Compound; Space group; Case; Theory; Result; measured
GeSc2Se2Te2; -; freestanding sheet, +0.5% biaxial strain in its plane; GGA-PBEsol; DOS within ~0.2 eV of EF 0.286 states/eV per atom; -
CaCu5-type LaCo5; P6/mmm; -1% biaxial strain in the (0001) plane; vdW-DF2; "DOS within ~0.2 eV of EF 1.599 states/eV per atom; spin polarization P close to the Fermi level -81.35 %; highest spin magnetic moment among all atomic sites 1.431 μB"; unstrained LaCo5 (P6/mmm): ordered moment = 1.76 μB (for Co, 293 K, time-of-flight neutron powder diffraction)